Computed values

At the DFT-LDA level, LiTlS [P3m1] shows a computed lowest direct bandgap of 1.742 eV.
According to r2SCAN meta-GGA, monoclinic LuBrI$_{2}$ [P2$_{1}$/m] has an effective mass of electrons of 0.87 mₑ.
According to BLYP, Hg3SeTe2 [I-4m2] (-2.25% uniaxial strain along [100]) has a lowest zone-centre optic mode frequency (negative when imaginary) of 20.69 cm^-1.
According to HSE06 hybrid DFT, cubic AuCu [P2$_{1}$3] has a volume per atom of 15 Å³/atom. When AuCu (P4/mmm) is measured, the volume is 14.39 Å³/atom (diffraction).
According to HSE06 hybrid DFT, Au2ZnGeTe4 [I-42m] has a DOS within ~0.2 eV of E$_{F}$ of 0.025 states/eV per atom.
At the DFT (PBEsol) level, Ag2TaAsO6 [P-1] shows a mean high-frequency relative permittivity of 4.573 and a direction-averaged n(0) of 2.139.
According to LAK, RhNiP [F-43m] has a volume per atom of 13 Å³/atom.
At the DFT-LDA level, monoclinic ordered AsSeI$_{0.25}$Br$_{0.75}$ [Cm] (remark: doubtful: it includes the strain energy of another functional's geometry) shows an energy of mixing ΔE$_{mix}$ (reference states: AsSeBr and AsSeI, both in space group P21/m) of 1.301 meV per atom.